Ba<sub>2</sub>GeAs<sub>2</sub> (P2<sub>1</sub>/c, #14) by N12 -> calculated maximum gap around the Fermi energy 0.529 eV, calculated HOMO-LUMO gap 0.529 eV
trizinc dinitride (Ia-3, #206), As at the N position (site 2 of 2), site fraction 1/16 by HSE -> calculated maximum gap around the Fermi energy 0.637 eV, calculated HOMO-LUMO gap 0.637 eV [experiment: Zn3N2 (cubic anti-bixbyite, Ia-3): band gap = 1.2 eV (film, optical transmittance and reflectance)]
rhombohedral Bi2Se3 (R-3m), K substituting for Bi, 1 in 14 by r2SCAN+D3(BJ)-ATM -> calculated maximum gap around the Fermi energy 0.880 eV, calculated HOMO-LUMO gap 0.024 eV [experiment: undoped Bi2Se3 (R-3m): band gap = 0.3 eV (298 K)]
Pt<sub>2</sub>SnSSe<sub>5</sub> (P3m1, #156) by r2SCANh -> calculated maximum gap around the Fermi energy 0.663 eV, calculated HOMO-LUMO gap 0.663 eV
RuLaBa<sub>2</sub>O<sub>6</sub> (R-3, #148), Ge at the Ru position, site fraction 1/4 by HSEsol (remark: not the ground state) -> calculated maximum gap around the Fermi energy 0.625 eV, total magnetic moment per cell 2 μB, largest single-site spin moment (m<sub>max</sub>) 0.526 μB
calcium dioxide (C2/c, #15), Na at the Ca position, site fraction 1/18 by HSE -> calculated maximum gap around the Fermi energy 4.735 eV, calculated HOMO-LUMO gap 0.265 eV, total magnetic moment per cell 1 μB, largest single-site spin moment (m<sub>max</sub>) 0.157 μB
FeMgLiO<sub>3</sub> (C2, #5), Co at the Fe position, site fraction 1/8 by HSE (remark: doubtful) -> calculated maximum gap around the Fermi energy 2.718 eV
CaCsP (P4/nmm, #129) by DD-r2SCANH -> calculated maximum gap around the Fermi energy 2.888 eV, calculated HOMO-LUMO gap 2.888 eV
Bi<sub>2</sub>Ag<sub>2</sub>RbCs<sub>3</sub> (Pm, #6) by HSE12 -> calculated maximum gap around the Fermi energy 1.539 eV, calculated HOMO-LUMO gap 1.539 eV
Tl<sub>3</sub>OAt (P6<sub>3</sub>/mmc, #194), neutral H interstitial, 30-atom supercell by HSE -> calculated maximum gap around the Fermi energy 0.995 eV, calculated HOMO-LUMO gap 0.995 eV, total magnetic moment per cell 1 μB, largest single-site spin moment (m<sub>max</sub>) 0.559 μB
HMnOCl (Cmc2<sub>1</sub>, #36), neutral Mn-on-Cl antisite, 32-atom supercell by HSE -> calculated maximum gap around the Fermi energy 1.069 eV, calculated HOMO-LUMO gap 1.069 eV, total magnetic moment per cell 4 μB, largest single-site spin moment (m<sub>max</sub>) 4.468 μB
AlAuTi (F-43m, #216), Sc at the Ti position, site fraction 1/8 by HSE -> calculated maximum gap around the Fermi energy 0.680 eV, calculated HOMO-LUMO gap 0.000 eV, total magnetic moment per cell 1 μB, largest single-site spin moment (m<sub>max</sub>) 0.138 μB